Within RS-DDH, grumiplucite (HgBi$_2$S$_4$) in #12 is found to have a computed smallest direct gap of 1.750 eV. In experiments on it, the band gap is 1.41 eV (powder, diffuse reflectance).
C$_{14}$H$_8$Se$_2$ in #14 (on the lattice of C14H8S2) was studied in r2SCAN, where its computed smallest direct gap equals 2.445 eV.
Al2PAs in Pmn21 (+2.4% uniaxial strain along [010]) was studied in HSE06, where its computed band gap equals 2.11 eV.
Within AM05, Al2 Cu6 Ir1 Ni3 in #156 (remark: doubtful: it includes the strain energy of another functional's geometry) is found to have a formation energy of -0.13 eV/atom.
Co1 V4 in #69 (at 12 GPa) was studied in PBEsol, where its bulk modulus equals 258 GPa.
C3 Ta1 Ti3 in #63 (-1.6% biaxial strain in the (010) plane) was studied in HSE06, where its volume equals 11.2 Å³/atom.
Ni1 O6 Sm2 Sn1 in #123 was studied in PBEsol, where its density of states within about 0.2 eV of the Fermi level equals 1.732 states/eV per atom and its spin polarisation near the Fermi level equals 93.78 %.
Within r2SCAN, Ca2 Co2 N1 Si1 in #71 (-0.5% biaxial strain in the (010) plane) is found to have a density of states within about 0.2 eV of the Fermi level of 0.483 states/eV per atom, an energy relative to the unstrained cell of 0.516 meV/atom and a mean in-plane stress, positive in tension of -0.916 GPa.
Cu5 Sn1 Zn4 in #123 was studied in LDA (VWN), where its density of states within about 0.2 eV of the Fermi level equals 0.278 states/eV per atom.
F2 Pd1 in #225 was studied in PET-MAD-S 1.6 (machine-learned potential), where its energy relative to the rutile structure equals 238.1 meV/atom.
Within PET-OMat-S (machine-learned potential), Co2 Mn4 Si1 Sn1 in #115 is found to have a lowest optical phonon at the zone centre (negative if imaginary) of 132.9 cm⁻¹.
B2 TiRu was studied in SCAN, where its density of states within about 0.2 eV of the Fermi level equals 0.207 states/eV per atom and its mean Fermi velocity equals 7.586 10⁵ m/s.
F2 Xe1 in #139 (at 8 GPa) was studied in LDA, where its computed band gap equals 1.54 eV.
Within PBEsol, 2H-SiGe is found to have a computed smallest direct gap of 0.388 eV.
O12 Re1 W3 in #229 was studied in PBEsol, where its volume equals 13.7 Å³/atom.
Ca1 Ge1 Pd1 Si2 in #107 was studied in GAM (remark: doubtful: it relaxed to a cell whose proportions differ from the given one's by over 8%), where its density of states within about 0.2 eV of the Fermi level equals 0.270 states/eV per atom.